First-principles data

YbB2C (P42/mbc)
functional: DFT-r2SCAN
number of 5d electrons per ytterbium atom in filled states: 1.7
number of 4f electrons per ytterbium atom in filled states: 13.5
occupied Yb 4f band centre relative to EF: -0.82 eV
number of 2p electrons per boron atom in filled states: 2.3
occupied B 2p band centre relative to EF: -4.68 eV
number of 2p electrons per carbon atom in filled states: 3.3

Sc₂MgAu₄Zn (R-3m)
functional: DFT-r2SCAN
ε1 at 633 nm: -8.2
ε2 at 633 nm: 5.8

KMgAsSe3 (P21/m)
functional: r2SCAN+rVV10
energy offset between the first and second valence bands: 0.19 eV

PuSeF (P21/m)
functional: DFT-r2SCAN
shortest Pu–F distance: 2.40 angstrom
shortest Pu–Se distance: 2.89 angstrom

Ti₂AuSn (I4/mmm)
functional: DFT-r2SCAN
DOS at EF with SOC: 0.25 per eV per atom

AuSbAs₂ (R3m)
functional: DFT-r2SCAN
shortest Au–As distance: 2.71 angstrom
As–As nearest-neighbor distance: 2.74 angstrom
shortest Au–Sb distance: 2.82 angstrom

InO(OH) (Pmn21)
functional: DFT-HSE06
calculated smallest direct band-gap energy Eg,dir: 3.53 eV
calculated Eg^SOC: 3.53 eV
expt.: optical gap 3.7 eV (at an unstated temperature, by diffuse reflectance, on a powder)

Pb₈Zn(BO₃)₆ (R-3)
functional: DFT-r2SCAN
number of 6s electrons per lead atom in filled states: 1.8
DOS-weighted average of E − E_VBM over occupied Pb 6s states: -5.47 eV
number of 6p electrons per lead atom in filled states: 1.0
DOS-weighted average of E − E_VBM over occupied Pb 6p states: -3.02 eV
number of 3d electrons per zinc atom in filled states: 10
DOS-weighted average of E − E_VBM over occupied Zn 3d states: -4.05 eV